Simulation summary

[r2SCAN+U with independent particles and HSE06's gap, at 589 nm] trigonal KMnVO4 (P321), gap: HSE06, wavelength: 589, thickness: 500: n at 589 nm (for ħω < direct E_g) = 1.93, Δn at 589 nm (for hν < direct E_g) = 0.027
[r2SCAN+U] trigonal Na2Mn3F12 (P312): enthalpy of formation = -2.78 eV per atom
[PBE] cubic TlF (I-43m): average volume per atom = 20.8 Å3/atom; vs observed: TlF (Pma2): volume 21.63 Å³/atom (diffraction)
[r2SCAN+U] FeVSb2O8 (P2): density = 6.08 g/cm^3, formation energy ΔE_cp relative to the most competing phases = 30 meV per atom
[r²SCAN] orthorhombic BaFeN2 (Cmce), non-spin-polarized: average volume per atom = 15.5 Å3/atom
[r²SCAN] monoclinic Ag5Fe3Al2S10 (Pm): density = 4.28 g/cm^3, formation energy ΔE_cp relative to the most competing phases = 23 meV per atom, atomisation energy per atom = 3.86 eV per atom
[r²SCAN] tetragonal KAuO (I4/mmm): average volume per atom = 21.6 Å3/atom
[r²SCAN] hexagonal CaMnSn (P-62m): average volume per atom = 24.5 Å3/atom; vs observed: CaMnSn (P4/nmm): volume 25.13 Å³/atom (diffraction)